{"compound": "zinc-blende BP", "space_group": "F-43m", "system": "-2.4% uniaxial strain along [001]", "method": "r2SCAN", "atomic volume [Å³/atom]": 11.5, "expt.": "unstrained BP (F-43m): volume = 11.77 Å³/atom (diffraction)"}
{"compound": "monoclinic ruthenium monosilicide", "space_group": "C2/m", "method": "GAM", "atomic volume [Å³/atom]": 14.3}
{"compound": "MgZn5SSe5", "space_group": "Pm", "method": "r2SCAN", "atomic volume [Å³/atom]": 22.7}
{"compound": "scheelite zirconium germanate", "method": "LDA", "atomic volume [Å³/atom]": 10.1, "expt.": "volume = 10.41 Å³/atom (diffraction)"}
{"compound": "trigonal HfPtS₄", "space_group": "P3̄m1", "method": "rVV10", "atomic volume [Å³/atom]": 21.1}
{"compound": "trigonal calcium bismuthide", "space_group": "P3̄m1", "method": "HSE06", "remark": "doubtful: it relaxed to a cell whose proportions differ from the given one's by over 8%", "atomic volume [Å³/atom]": 35.8}
{"compound": "tetragonal HfPtPdCu", "space_group": "I4̄m2", "system": "biaxial ε_∥ = +1.6%, (001) plane", "method": "rMS-RPBEl", "atomic volume [Å³/atom]": 15.4}
{"compound": "tetragonal Zr₂AuZn", "space_group": "P4/mmm", "method": "AM05", "atomic volume [Å³/atom]": 18.4}